First-principles data

| compound | space group | case | method | result | observed |
|---|---|---|---|---|---|
| WNb3Se8 | Pm | - | PBEsol with the coupling to phonons | linear specific heat coefficient 43.28 mJ/(mol K²) | - |
| Cu2SrO2 | I4_1/amd | - | r²SCAN+U | G 30 GPa; elastic modulus 82 GPa | - |
| MgBeSe2 | I-42d | (101) surface | r²SCAN+rVV10 | surface formation energy 0.77 J m-2 | - |
| AlZn11Y(0 1 0) slab | Imm2 | - | r2SCAN meta-GGA | surface formation energy 1.09 J m-2 | - |
| maricite-type VMgAgO4 | - | - | DD-r²SCANH with spin-orbit coupling | excess of the smallest direct bandgap over the fundamental bandgap at the DD-r2SCANH level 0.12 eV | - |
| Nd2O4 | C2/m | - | full matrix elements in PBEsol, on HSE06's bands | mobility of electrons from a full-matrix-element calculation 27 cm²/Vs | - |
| InAsO3 | Pnma | - | PBE0 | computed band gap Eg 4.05 eV | - |
| Ba3SbBO3 | P6_3/mmc | - | r2SCAN meta-GGA | magnetization M 0.00 Bohr magnetons per atom | - |
| AlIn2P3 | I-4m2 | - | r²SCAN+rVV10 | D_calc 4.09 g cm⁻³; signed distance to the hull of all other phases (positive above) 14 meV/atom; cohesive energy of the solid 3.74 eV/atom | - |
| In3MgSr | I-4m2 | - | r²SCAN with the coupling to phonons | Sommerfeld coefficient γ (r2SCAN, SOC-corrected where applicable) 3.51 mJ/(mol K²) | - |
| GaFeMn(1 0 3) slab | Pnma | - | r2SCAN meta-GGA | surface formation energy 1.66 J m-2 | - |
| Be13La | Fm-3c | - | r2SCAN meta-GGA | formation enthalpy -0.14 eV/atom | - |
| Mn3GeC | I4/mcm | - | r2SCAN meta-GGA | D_calc 7.12 g cm⁻³; signed distance to the hull of all other phases (positive above) 37 meV/atom; cohesive energy of the solid 4.35 eV/atom; electronic DOS g(EF) 0.31 per eV per atom | - |
| MnMgF6 | R-3 | - | r²SCAN+rVV10 | V/N 11.2 Å³ per atom | - |
| chalcopyrite CuGaTe2 | I-42d | - | HSE06 hybrid DFT | computed direct gap Eg^dir 1.38 eV | band gap 1.2 eV |
| CrNa4O5 | I4 | - | TASK | computed offset of the lowest direct gap above the band gap from the TASK meta-GGA 0.05 eV | - |